When Mn2OS (P21/m) (-2.4% biaxial strain in the (100) plane, other dimensions held) is calculated with PBE, the largest spin moment on one atom is 3.994 μB.

We ran PW91 on TiCo4Al8 (I4/mmm) and found that its volume is 14 Å³ per atom.

We ran PET-OMat-S (machine-learned potential) on Ba3NiP2O (P4/mmm) and found that its lowest optical phonon at the zone centre (negative if imaginary) is -113.1 cm⁻¹.

We ran MS2 on BiRuFe2O6 (R3) (remark: doubtful: it includes the strain energy of another functional's geometry) and found that its energy of formation is -1.2 eV per atom.

When In3GaP2As2 (Cm) (+0.5% uniaxial strain along [010]) is calculated with MACE-MPA-0 (machine-learned potential), the energy relative to the unstrained cell is 0.145 meV/atom and the uniaxial stress, positive in tension is 0.348 GPa.

When Au3InSb (P2/m) is calculated with LDA, the energy of formation is 0.0 eV per atom.

When In2Ga2Se3Te (P3m1) is calculated with PBE0@PBE, the theoretical band gap is 1.5 eV.

We ran LDA on W4N3 (I4/mmm) (remark: doubtful: it includes the strain energy of another functional's geometry) and found that its energy of formation is -0.5 eV per atom.

We ran SevenNet-l3i5 (machine-learned potential) on Ru5NiGe3Si3 (Imm2) and found that its shear modulus (Hill average) is 23.21 GPa, its Young's modulus (Hill average) is 67.48 GPa, its Poisson's ratio (Hill average) is 0.454, its longitudinal speed of sound in a polycrystal is 5.484 km/s, its transverse speed of sound in a polycrystal is 1.598 km/s and its elastic Debye temperature is 229.6 K.

We ran PBEsol on Mg3ZnS4 (Pm-3m) (-2.25% biaxial strain in the (001) plane) and found that its volume is 16 Å³ per atom.

We ran LDA on Heusler VFe2Si and found that its volume is 10 Å³ per atom. In experiments on VFe2Si (Fm-3m), the volume is 11.15 Å³/atom (diffraction).

When Fe2Co3Pt (Cmmm) is calculated with PBEsol, the lattice constant a is 4.104 Å, the lattice constant b is 12.17 Å, the lattice constant c is 2.806 Å, the density is 11.46 g/cm³, the mean distance to the nearest neighbour is 2.412 Å and the shortest distance from Pt to its first shell of neighbours is 2.486 Å.